PBEsol run on ordered Cd0.8Mg0.2S [#119] finished: B0 = 60 GPa
MS-PBEl run on WTa5 [#123] finished: electronic DOS in a window of about ±0.2 eV centered on the Fermi energy = 1.119 states/eV per atom
PBEsol run on ScPdCoGa [F-43m] (remark: not the ground state) finished: B0 = 147 GPa
SevenNet-l3i5 (machine-learned potential) run on MgAg2SiTe4 [#121] finished: B0 = 37 GPa
r2SCAN run on Pb6S5Se [C2/m] finished: atomic volume = 27.1 Å³/atom
GFN1-xTB (tight binding) run on ordered In0.25Ga0.75N [#25] (remark: without LO-TO splitting) finished: ω_max(Γ) = 486 cm⁻¹
HSE12 run on ordered TaSnS3.5Se0.5 [#156] finished: theoretical bandgap energy = 0.00 eV
LDA run on Al2TeSe4 [I4/m] finished: B0 = 27 GPa
PET-OMat-S (machine-learned potential) run on InZnScO4 [#74] finished: atomic volume = 12.7 Å³/atom
PET-OMAD-S (machine-learned potential) run on ZnSrBa2 [#35] finished: atomic volume = 42.5 Å³/atom
r2SCAN run on CdZn3Se3Te [R3m] finished: atomic volume = 25.6 Å³/atom
optB88-vdW run on Ga3RhCa [#107] (remark: doubtful: it includes the strain energy of another functional's geometry) finished: formation enthalpy = -0.55 eV per atom
MACE-MPA-0 (machine-learned potential) run on SnCdZnMgSe4 [#82] finished: frequency of the lowest Γ-point optical mode (negative values denote imaginary frequencies) = 33.46 cm⁻¹
r2SCAN+rVV10 run on BiCs2YSeS3 [#6] finished: atomic volume = 30.2 Å³/atom
DD-r2SCANH run on calcium peroxide (CaO2) [#63], in the SrO2 lattice finished: theoretical Eg (direct) = 6.981 eV
PBEsol+D3 run on Zn6Te5S [#8], (001) in-plane biaxial strain of +2%, no out-of-plane cell relaxation finished: theoretical Eg (direct) = 0.499 eV
r2SCAN run on ordered Na0.5Li1.5SrSe2 [#8] (remark: doubtful) finished: effective mass of electrons = 0.63 m_e
LDA run on GaTi3 [#223] finished: atomic volume = 15.1 Å³/atom [expt.: GaTi3 (P63/mmc): volume = 16.54 Å³/atom (diffraction)]
LDA run on In3GaAl2P6 [Pmm2] finished: formation enthalpy = -0.36 eV per atom
r2SCAN run on In2SnTe [I-42d] finished: formation enthalpy = -0.24 eV per atom
SOGGA run on L10 PdMn finished: net magnetization = 0.00 μB per atom
PET-OMAD-S+D3(BJ) (machine-learned potential) run on Cd3HgS3Se [P3m1] finished: Hill shear modulus = 13.79 GPa, VRH Young's modulus = 38.55 GPa, stiffness matrix element C11 = 82.23 GPa, stiffness matrix element C12 = 57.29 GPa, stiffness matrix element C13 = 47.40 GPa, stiffness matrix element C33 = 95.16 GPa
PBEsol run on IrPt2Fe [Pmmm] (remark: not the ground state) finished: atomic volume = 14.0 Å³/atom
r2SCAN run on In4N3As [P3m1], -1.2% uniaxial strain along [0001] finished: ΔE vs. the undeformed cell = 1.051 meV per atom, axial stress under uniaxial loading (tensile positive) = -1.638 GPa